Task: estimate the r2SCAN result for monoclinic ordered PbZnS1.5Te0.5 in Pm, no. 6 (remark: without LO-TO splitting).
Answer: highest zone-center phonon 331 cm⁻¹

Task: estimate the optB88-vdW result for V2O5 in P-1 (-1% uniaxial strain along [100]).
Answer: calculated smallest direct gap 1.806 eV
Experimentally, unstrained V2O5 (Pmmn) has a smallest direct gap of 2.3 eV (powder, diffuse reflectance).

Q: What does B1WC give for tetragonal ordered Cs0.5Na0.5MgSb0.25As0.75 in I4mm, no. 107?
A: The calculated band gap is 1.6 eV.

Task: estimate the LDA result for TiMo in Amm2.
Answer: density of states within about 0.2 eV of the Fermi level 1.175 states/eV per atom

Q: What does HSE06 give for rhombohedral InScO3 in R3c, no. 161 (in the YScO3 lattice)?
A: The calculated smallest direct gap is 4.053 eV.

Task: estimate the HLE16 result for hexagonal CaSiTeO6 in P-6c2, no. 188 ([0001] axis strained by +4.5%, remaining dimensions unchanged).
Answer: calculated smallest direct gap 3.832 eV

Task: estimate the EAM (force field) result for cubic ZrFe4Au in F-43m, no. 216 (under biaxial strain of -0.5% in the (001) plane) (remark: without LO-TO splitting).
Answer: highest zone-center phonon 419 cm⁻¹

Task: estimate the PET-OMat-S (machine-learned potential) result for tetragonal BaMg2AgAu in I4mm, no. 107.
Answer: shear modulus (Hill average) 14.34 GPa, Young's modulus (Hill average) 38.14 GPa, elastic constant C11 49.51 GPa, elastic constant C12 30.05 GPa, elastic constant C13 30.52 GPa and elastic constant C33 55.80 GPa